First-principles data

hexagonal AlInY4 (space group P-6m2) by PBEsol => V/N 26.5 Å³ per atom
BaCrF6 (space group R-3m), at 12 GPa by HSEsol => net magnetic moment μ 0.25 μB/atom
orthorhombic HfPt4W (space group Pmmm) by r²SCAN => theoretical bandgap energy 0.00 eV
tetragonal O2Si (space group I-42d), +3% [110] uniaxial strain, lateral dimensions fixed by r²SCAN (remark: without LO-TO splitting) => highest phonon wavenumber at q = 0 (without LO–TO splitting) 1141 1/cm [measured: unstrained O2Si (P42/mnm): highest zone-centre phonon 966.2 cm⁻¹ (Raman)]
xenotime-type LuO4P by PBEsol => Hill-averaged shear modulus GH 72.16 GPa, Young's modulus E in the Hill approximation 187.8 GPa, C11 294.4 GPa, C12 33.23 GPa, C13 104.2 GPa, C33 381.4 GPa [measured: shear modulus 73.3 GPa (Hill average of elastic constants measured by Brillouin scattering), Young's modulus 192.1 GPa (Hill average of elastic constants measured by Brillouin scattering), C11 320 GPa (Brillouin scattering), C12 36 GPa (Brillouin scattering), C13 115 GPa (Brillouin scattering), C33 382 GPa (Brillouin scattering)]
cubic GaMg3 (space group Pm-3m) by HSE06 => D(E) averaged from about 0.2 eV below to about 0.2 eV above EF 0.322 states/eV per atom, ⟨vF⟩ 12.07 10⁵ m/s
rhombohedral OZn (space group R3m) by r²SCAN => theoretical bandgap energy 1.20 eV [measured: OZn (phase not stated): band gap 3.35 eV (bulk literature value)]
orthorhombic Au2CuNiSn2 (space group Immm), uniaxial [001] strain of +2.25% by r²SCAN (remark: without LO-TO splitting) => highest phonon wavenumber at q = 0 (without LO–TO splitting) 181 1/cm
tetragonal FeGe3La (space group I4mm), -0.75% isotropic strain within the (001) plane by SevenNet-0 (machine-learned potential) => E_strain 0.848 meV atom⁻¹, mean biaxial stress (tension positive) -0.954 GPa
rhombohedral Bi2S3 (space group R-3c) by PBEsol => V/N 27.2 Å³ per atom [measured: Bi2S3 (Pnma): volume 25.36 Å³/atom (diffraction)]
hexagonal MgO2Zn (space group P-6m2), +1% isotropic strain within the (10-10) plane by DD-RSH-CAM => theoretical smallest valence-to-conduction band gap at the same k-point 5.341 eV [measured: MgO2Zn (alloy, P63mc): band gap 4.5 eV (film)]
cubic Co5Zr (space group F-43m) by r²SCAN => V/N 12.6 Å³ per atom
Mn3GaN (space group Pm-3m) by HSE06 => V/N 14.5 Å³ per atom [measured: volume 11.85 Å³/atom (diffraction)]
orthorhombic CdMg3O4 (space group Cmmm) by r²SCAN => average electronic part of the relative permittivity 3.541, isotropically averaged refractive index n(λ → ∞) 1.882
hexagonal As2BTi6 (space group P-62m) by OFR2 => D(E) averaged from about 0.2 eV below to about 0.2 eV above EF 0.388 states/eV per atom
Sc2Co3Ga (space group R-3m), at 10 GPa by PBEsol (remark: without LO-TO splitting) => highest phonon wavenumber at q = 0 (without LO–TO splitting) 393 1/cm
rhombohedral BiIn2O6Sb (space group R3) by HSE06 => heat of formation -1.39 eV/atom
tetragonal Ag3V2 (space group I4/mmm) by MACE-MPA-0 (machine-learned potential) => C44 49.89 GPa, ν_VRH 0.380, longitudinal wave velocity of the polycrystalline aggregate 4.061 km s⁻¹, polycrystalline shear wave velocity 1.784 km s⁻¹, θD from elastic constants 236.9 K
MgTe (space group Pmmn) by HSE06 => theoretical bandgap energy 3.20 eV [measured: MgTe (phase not stated): band gap 3.49 eV]
monoclinic O4VZn2 (space group C2/m) by PBEsol => V/N 11.2 Å³ per atom
orthorhombic B4MoNbTi2 (space group Amm2) by r²SCAN => total EPC strength λ 0.261, electron MFP at 300 K 10.38 nm
monoclinic Nb2PtTa2 (space group Cm) by PET-OMat-S (machine-learned potential) => V/N 17.6 Å³ per atom
frankdicksonite (BaF2), -1.6% isotropic strain within the (110) plane by r²SCAN => theoretical smallest valence-to-conduction band gap at the same k-point 7.569 eV [measured: unstrained BaF2 (fluorite, Fm-3m): smallest direct gap 11.0 eV (single crystal, Γ15-Γ1 interband transition, above exciton peak, reflection spectra)]
cubic Cr4NbTi (space group F-43m) by MS-PBEl => V/N 13.4 Å³ per atom
SnSi6C (space group P-42m), -2.4% biaxial strain in the (001) plane by BLYP => V/N 19.3 Å³ per atom
Sc2TiIn3 (space group P4/mmm) by PBEsol => degree of spin polarisation around EF 14.35 %
trigonal Pt3Si3Ti2Zr (space group P3m1) by PET-OMat-S (machine-learned potential) => C44 62.90 GPa, ν_VRH 0.309, longitudinal wave velocity of the polycrystalline aggregate 5.293 km s⁻¹, polycrystalline shear wave velocity 2.781 km s⁻¹, θD from elastic constants 354.8 K
In2HfO5 (space group Cmcm) by PBEsol => heat of formation -2.29 eV/atom
tetragonal CuNi2Pb (space group I4/mmm) by PBEsol => θD from elastic constants 254.9 K
Mg2CdZnS4 (space group Cm) by HSE06 => wavenumber of the lowest-lying optical phonon at the Brillouin zone centre (negative if imaginary) 56.98 1/cm
cubic GeLa3 (space group Pm-3m), keeping the La3Sn lattice by WC => D(E) averaged from about 0.2 eV below to about 0.2 eV above EF 1.306 states/eV per atom
tetragonal Al2Pd (space group I4/mmm) by r²SCAN => D(E) averaged from about 0.2 eV below to about 0.2 eV above EF 0.212 states/eV per atom, ⟨vF⟩ 10.09 10⁵ m/s, energy per atom referenced to the Fm-3m structure 42.44 meV atom⁻¹